Computed values

CuSc$_{2}$Te$_{4}$ in Fd$\bar{3}$m, #227 was studied in r2SCAN, where its volume equals 28.8 Å³ per atom.
Measurements on GeO2 (P42/mnm) find a thermal conductivity of 52.9 W/(m K) (film, 1100 nm, along c, 300 K, time-domain thermoreflectance). GeO$_{2}$ in I4$_{1}$/amd, #141 (temperature: 300, grain: 20) was studied in Boltzmann equation in r²SCAN, where its mean lattice thermal conductivity at 300 K by the Boltzmann equation in r2SCAN equals 36.62 W/(m K), its lattice thermal conductivity in its worst direction at 300 K by the Boltzmann equation in r2SCAN equals 33.14 W/(m K), its ratio of the best direction's lattice thermal conductivity to the worst's at 300 K by the Boltzmann equation in r2SCAN equals 1.16, its mean width of the phonons, as a share of their frequency, at 300 K by the Boltzmann equation in r2SCAN equals 1.17 %, its share of the lattice thermal conductivity that is tunnelling between modes at 300 K by the Boltzmann equation in r2SCAN equals 0.90 % and its mean lattice thermal conductivity in r2SCAN at 300 K in grains of 20 nm equals 10.3 W/(m K).
CaPd$_{2}$Cd in I4/mmm, #139 was studied in r2SCAN, where its volume equals 18.7 Å³ per atom.
a (2 1 0)-oriented BaLa$_{2}$Te$_{4}$ surface in Fd$\bar{3}$m, #227 was studied in r2SCAN, where its surface energy equals 0.44 J/m².
BiNF in R3m, #160 (spin-restricted) was studied in r²SCAN+rVV10, where its formation energy equals -0.46 eV per atom.
ordered SnTe$_{0.5}$Se$_{0.5}$ in P2$_{1}$/m, #11 was studied in r²SCAN+rVV10, where its volume equals 29.8 Å³ per atom.
Within r2SCAN, CaLaO$_{2}$(O$_{2}$) in Cm, #8 (remark: the magnetic order is undecided) is found to have a largest atomic moment of 0.33 μB, a magnetisation of 0.13 T and a lead of parallel spins over the best other order of 0.0 meV per magnetic atom.
HfSiSe in P4/nmm (spin-orbit: if heavy) was studied in Ziman's formula (on r²SCAN's electron-phonon coupling, with PBEsol's spin-orbit correction), where its rise of the phonon-limited resistivity with temperature at 300 K in r2SCAN, with any correction for spin-orbit coupling equals 0.395 % per K.
LiRu$_{7}$Rh$_{4}$ in P$\bar{6}$m2, #187 was studied in PBEsol, where its formation energy equals -0.01 eV per atom.
CaCoB$_{4}$ in Cmmm, #65 (spin-orbit: if heavy) was studied in r2SCAN, where its resistivity at 300 K of a square wire 8 nm wide in r2SCAN, with any correction for spin-orbit coupling equals 39.5 μΩ cm.
Within r²SCAN, Reuss's bound at 300 K, LiN in Pnma, #62 is found to have a Reuss bulk modulus at 300 K by r2SCAN of 60.7 GPa.
SrCuBS$_{4}$ in P4$_{2}$/mnm, #136 was studied in harmonic phonons in HSE06 (as a correction to r²SCAN's), where its root-mean-square displacement of Cu along one axis at 298 K by HSE06 equals 0.116 Å and its mean frequency of Cu's vibrations by HSE06 equals 211 cm⁻¹.
MoSCl in F-43m was studied in TASK, where its calculated excess of the least direct gap over the band gap in TASK equals 0.00 eV.
Within r2SCAN, a (1 0 0)-oriented half-Heusler ScNiSb surface in F$\bar{4}$3m, #216 (spin-restricted) (remark: may be polar) is found to have a surface energy of 1.58 J/m².
Within DD-RSH-CAM, rhombohedral Ca3SiO5 in R3m is found to have a calculated excess of the least direct gap over the band gap by DD-RSH-CAM of 0.00 eV.
LaBe$_{2}$B$_{3}$O$_{8}$ in P1, #1 was studied in r²SCAN+rVV10, where its calculated band gap equals 5.28 eV.